Computed values

GGA-PBEsol predicts that MgZnO$_2$ (magnesium zinc oxide) (space group Pmc2$_1$) (-1% uniaxial strain along [100]) has an a-axis lattice constant of 3.237 Å, a cell parameter along the b axis of 5.632 Å, a lattice parameter c of 5.175 Å, a density of 4.283 g/cc, a nearest-neighbor distance averaged over all atoms of 1.965 Å and a shortest center-to-vertex distance in the O coordination polyhedron of 1.960 Å.

As measured, AuSn (P63/mmc) has a = 4.322, c = 5.522 Å (B8_1) and a density of 11.74 g/cm³ (δ, NiAs type). GGA-PBEsol predicts that δ-AuSn (space group P6$_3$/mmc) has an a-axis lattice constant of 4.336 Å, a lattice parameter c of 5.538 Å, a density of 11.63 g/cc and a nearest-neighbor distance averaged over all atoms of 2.815 Å.

As measured, AgBr (bromyrite, Fm-3m) at ambient pressure has a density of 6.473 g/cm³ (298 K). As measured, AgBr (cubic, Fm-3m) at ambient pressure has a = 5.78 Å. r2SCAN meta-GGA predicts that rock-salt silver bromide (space group Fm-3m) (at 4 GPa) has an a-axis lattice constant of 5.645 Å, a density of 6.932 g/cc, a nearest-neighbor distance averaged over all atoms of 2.823 Å, a shortest center-to-vertex distance in the Ag coordination polyhedron of 2.823 Å, a distance from Ag to its farthest first-shell neighbor of 2.823 Å and a dilatation ΔV/V of -6.986 %.

As measured, unstrained LiTaO3 (R3c) has a density of 7450 kg/m³ (single crystal, trigonal 3m). As measured, unstrained LiTaO3 (trigonal, R-3c) has a = 5.22, c = 13.763 Å. GGA-PBEsol gives paraelectric lithium tantalate (-1.5% uniaxial strain along [1-100]) an a-axis lattice constant of 5.128 Å, a lattice parameter c of 13.73 Å, a density of 7.451 g/cc, a nearest-neighbor distance averaged over all atoms of 1.952 Å, a shortest center-to-vertex distance in the O coordination polyhedron of 1.943 Å and a distance from O to its farthest first-shell neighbor of 1.983 Å.

GGA-PBE predicts that HfTiSi4 (space group F222) has an a-axis lattice constant of 4.941 Å, a cell parameter along the b axis of 8.471 Å, a lattice parameter c of 8.752 Å, a density of 6.142 g/cc and a nearest-neighbor distance averaged over all atoms of 2.594 Å.

GGA-PBE gives Sc$_5$Al$_2$N$_7$ (scandium aluminum nitride) (space group R-3m) an a-axis lattice constant of 3.114 Å, a lattice parameter c of 53.34 Å, a density of 4.190 g/cc, a nearest-neighbor distance averaged over all atoms of 2.193 Å, a shortest center-to-vertex distance in the N coordination polyhedron of 2.121 Å and a distance from N to its farthest first-shell neighbor of 2.231 Å.

GGA-PBE gives Ta$_6$Fe$_8$Ni$_8$Ge$_7$ (tantalum iron nickel germanide) (space group Fm-3m) an a-axis lattice constant of 11.44 Å.

GGA-PBE predicts that Ca$_2$Mg$_4$AsBi$_3$ (space group Cm) has an a-axis lattice constant of 17.19 Å, a cell parameter along the b axis of 4.686 Å, a lattice parameter c of 8.116 Å, a density of 5.057 g/cc, a nearest-neighbor distance averaged over all atoms of 2.902 Å and a ∠(a, c) of the conventional cell of 118.0 °.

GGA-PBEsol gives ScInN$_2$ (scandium indium nitride) (space group P4/mmm) (+1.5% uniaxial strain along [001]) an a-axis lattice constant of 3.201 Å, a lattice parameter c of 4.669 Å, a density of 6.518 g/cc, a nearest-neighbor distance averaged over all atoms of 2.263 Å, a shortest center-to-vertex distance in the In coordination polyhedron of 2.263 Å and a distance from In to its farthest first-shell neighbor of 2.335 Å.

GGA-PBE predicts that a two-dimensional crystal of SnGeSe$_4$ has an a-axis lattice constant of 3.748 Å, a cell parameter along the b axis of 6.505 Å, a nearest-neighbor distance averaged over all atoms of 2.626 Å and a thickness d from the bottommost to the topmost atom of 3.139 Å.

GGA-PBE gives Si$_3$Sn (space group P-4m2) (-0.8% biaxial strain in the (001) plane) an a-axis lattice constant of 4.030 Å, a lattice parameter c of 5.827 Å, a density of 3.561 g/cc, a nearest-neighbor distance averaged over all atoms of 2.447 Å, a shortest center-to-vertex distance in the Sn coordination polyhedron of 2.574 Å and a distance from Sn to its farthest first-shell neighbor of 2.574 Å.

PBE+D3(BJ) predicts that ZrPtS$_4$ (zirconium platinum sulfide) (space group C2/m) (-0.75% biaxial strain in the (100) plane) has an a-axis lattice constant of 12.60 Å, a cell parameter along the b axis of 3.562 Å, a lattice parameter c of 5.809 Å, a density of 5.768 g/cc, a nearest-neighbor distance averaged over all atoms of 2.445 Å and a shortest center-to-vertex distance in the S coordination polyhedron of 2.421 Å.

GGA-PBEsol gives Al$_2$GaBAs$_4$ (space group P-42m) an a-axis lattice constant of 5.444 Å, a lattice parameter c of 5.484 Å, a density of 4.436 g/cc, a nearest-neighbor distance averaged over all atoms of 2.259 Å, a shortest center-to-vertex distance in the B coordination polyhedron of 2.149 Å and a distance from B to its farthest first-shell neighbor of 2.149 Å.

In the lab, SiO2 (P6222) shows a = 4.999, c = 5.459 Å (β-quartz) and a density of 2533 kg/m³ (β-quartz, high-temperature phase). r2SCAN meta-GGA gives β-quartz silica an a-axis lattice constant of 5.059 Å, a lattice parameter c of 5.541 Å, a density of 2.437 g/cc and a nearest-neighbor distance averaged over all atoms of 1.608 Å.

GGA-PBE gives Rb$_2$AgBiCl$_6$ (rubidium silver bismuth chloride) (space group P4/mmm) (at 2 GPa) an a-axis lattice constant of 5.326 Å, a lattice parameter c of 10.85 Å, a density of 3.779 g/cc, a nearest-neighbor distance averaged over all atoms of 2.798 Å, a shortest center-to-vertex distance in the Cl coordination polyhedron of 2.650 Å and a distance from Cl to its farthest first-shell neighbor of 2.663 Å.

GGA-PBE predicts that intermetallic Mg$_2$LiNi$_3$In$_2$ (space group P-4m2) has an a-axis lattice constant of 4.422 Å, a lattice parameter c of 6.269 Å, a density of 6.250 g/cc and a nearest-neighbor distance averaged over all atoms of 2.693 Å.

GGA-PBE predicts that In2GaP3 (space group I-4m2) has an a-axis lattice constant of 4.100 Å, a lattice parameter c of 17.49 Å, a density of 4.432 g/cc and a nearest-neighbor distance averaged over all atoms of 2.493 Å.

GGA-PBEsol predicts that Cr$_2$NbMoN$_4$ (chromium niobium molybdenum nitride) (space group P3m1) (+0.5% biaxial strain in the (0001) plane) has an a-axis lattice constant of 2.796 Å, a lattice parameter c of 10.79 Å, a density of 7.931 g/cc, a nearest-neighbor distance averaged over all atoms of 2.077 Å, a shortest center-to-vertex distance in the Cr coordination polyhedron of 2.027 Å and a distance from Cr to its farthest first-shell neighbor of 2.071 Å.

In the lab, unstrained Fe3P (I-4) shows a = 9.102, c = 4.459 Å (295 K, powder X-ray diffraction) and a density of 7.132 g/cm³ (X-ray). GGA-PBEsol gives Fe3P (space group I-4) (-1% uniaxial strain along [001]) an a-axis lattice constant of 8.927 Å, a lattice parameter c of 4.271 Å, a density of 7.747 g/cc, a nearest-neighbor distance averaged over all atoms of 2.226 Å, a shortest center-to-vertex distance in the Fe coordination polyhedron of 2.209 Å and a distance from Fe to its farthest first-shell neighbor of 2.850 Å.

DFT-LDA gives HfTi$_2$VO$_8$ (hafnium titanium vanadium oxide) (space group P2) (+2% uniaxial strain along [010]) an a-axis lattice constant of 5.287 Å, a cell parameter along the b axis of 5.455 Å, a lattice parameter c of 5.488 Å, a density of 5.434 g/cc, a nearest-neighbor distance averaged over all atoms of 1.911 Å and a shortest center-to-vertex distance in the V coordination polyhedron of 1.871 Å.

Measurements on unstrained MoO3 (molybdite, Pnma) find a density of 4.71 g/cm³ (299 K, X-ray density). rev-vdW-DF2 predicts that MoO3 (space group Cmcm) (+1% biaxial strain in the (010) plane) has an a-axis lattice constant of 3.805 Å, a cell parameter along the b axis of 14.23 Å, a lattice parameter c of 3.785 Å, a density of 4.666 g/cc, a nearest-neighbor distance averaged over all atoms of 1.809 Å and a shortest center-to-vertex distance in the Mo coordination polyhedron of 1.679 Å.

GGA-PBEsol predicts that V$_2$Se$_5$ (vanadium selenide) (space group Pbam) (at 10 GPa) has an a-axis lattice constant of 7.538 Å, a cell parameter along the b axis of 8.833 Å, a lattice parameter c of 3.990 Å, a density of 6.209 g/cc, a nearest-neighbor distance averaged over all atoms of 2.312 Å and an average first-shell bond length around the Se site of 2.325 Å.

GGA-PBEsol gives TaNb3N4 (space group Pmm2) (+4.5% biaxial strain in the (001) plane) an a-axis lattice constant of 3.065 Å, a cell parameter along the b axis of 5.980 Å, a lattice parameter c of 4.961 Å, a density of 9.419 g/cc, a nearest-neighbor distance averaged over all atoms of 2.230 Å and a shortest center-to-vertex distance in the Ta coordination polyhedron of 2.221 Å.

r2SCAN meta-GGA predicts that intermetallic K$_4$AgAuBi$_2$ (space group C2/m) has an a-axis lattice constant of 8.216 Å, a cell parameter along the b axis of 10.66 Å, a lattice parameter c of 6.471 Å, a density of 5.151 g/cc, a nearest-neighbor distance averaged over all atoms of 3.191 Å and a ∠(a, c) of the conventional cell of 90.59 °.